Calculated properties

zirconium hafnium tin sulfide (ZrHfSnS6) (P3m1); BEEF-vdW (remark: without LO-TO splitting); top zone-centre optical mode: 346 1/cm
Zr2GeP3 (P-4m2); PBEsol (remark: without LO-TO splitting); top zone-centre optical mode: 305 1/cm
zirconium platinum phosphide (Zr3Pt4P4) (I-42m); PET-OMat-S (machine-learned potential) (remark: without LO-TO splitting); top zone-centre optical mode: 300 1/cm
strontium magnesium oxide (SrMgO2) (Cmcm); MACE-MPA-0 (machine-learned potential) (remark: without LO-TO splitting); top zone-centre optical mode: 636 1/cm
MgTi4SiC2 (P-6m2); HSE06 (remark: without LO-TO splitting); top zone-centre optical mode: 652 1/cm
InAsS4 (I-4); PET-OMat-S (machine-learned potential) (remark: without LO-TO splitting); top zone-centre optical mode: 391 1/cm
intermetallic ScMnAu2 (P4/mmm); MACE-MPA-0 (machine-learned potential) (remark: not the ground state; without LO-TO splitting); top zone-centre optical mode: 175 1/cm
intermetallic TiPdPb (F-43m); PBEsol (remark: without LO-TO splitting); top zone-centre optical mode: 203 1/cm
iron iridium nickel silicide (Fe4IrNiSi2) (P-4m2); PET-OMat-S (machine-learned potential) (remark: without LO-TO splitting); top zone-centre optical mode: 328 1/cm
Mg4YLaCa2Si4 (C2/m); PBEsol (remark: without LO-TO splitting); top zone-centre optical mode: 345 1/cm
SiGe (P-3m1); GFN1-xTB (tight binding) (remark: without LO-TO splitting); top zone-centre optical mode: 385 1/cm; vs experimental value: Si0.5Ge0.5 (diamond-type random alloy, Fd-3m): highest zone-centre phonon = 490 cm⁻¹ (film, 300 K, Raman scattering)
In7Pb5 (Pmm2); PET-MAD-S 1.6 (machine-learned potential) (remark: without LO-TO splitting); top zone-centre optical mode: 94 1/cm
H8Ni3P2O12 (P2_1/c); HSE06 (remark: without LO-TO splitting); top zone-centre optical mode: 3371 1/cm
C2H5F6N2As (P21/c); r2SCAN+D4 (remark: without LO-TO splitting); top zone-centre optical mode: 3443 1/cm
lead magnesium tin sulfide (Pb2MgSnS4) (R-3m); PBEsol (remark: without LO-TO splitting); top zone-centre optical mode: 275 1/cm
sodium aluminum selenide (NaAlSe2) (I-42d); PBEsol (remark: without LO-TO splitting); top zone-centre optical mode: 377 1/cm
intermetallic LiErNiSn (F-43m); PET-OMat-S (machine-learned potential) (remark: without LO-TO splitting); top zone-centre optical mode: 364 1/cm
GePb8C3 (P3m1); PET-OMAD-S (machine-learned potential) (remark: without LO-TO splitting); top zone-centre optical mode: 666 1/cm
C16H22Br6F2N2Si (P-1); LDA (remark: without LO-TO splitting); top zone-centre optical mode: 3108 1/cm
intermetallic Pt3AuBi8 (R-3); PET-MAD-S 1.6 (machine-learned potential) (remark: without LO-TO splitting); top zone-centre optical mode: 140 1/cm
IrSeBr (Pmmn); rVV10 (remark: without LO-TO splitting); top zone-centre optical mode: 240 1/cm
NaK2NF6 (Fm-3m); SevenNet-0 (machine-learned potential) (remark: without LO-TO splitting); top zone-centre optical mode: 583 1/cm
intermetallic SrAu2Ga2 (Fddd); PET-OMat-S (machine-learned potential) (remark: without LO-TO splitting); top zone-centre optical mode: 206 1/cm
Cr2Hf3C2N3 (I4mm); PET-OMat-S (machine-learned potential) (remark: without LO-TO splitting); top zone-centre optical mode: 714 1/cm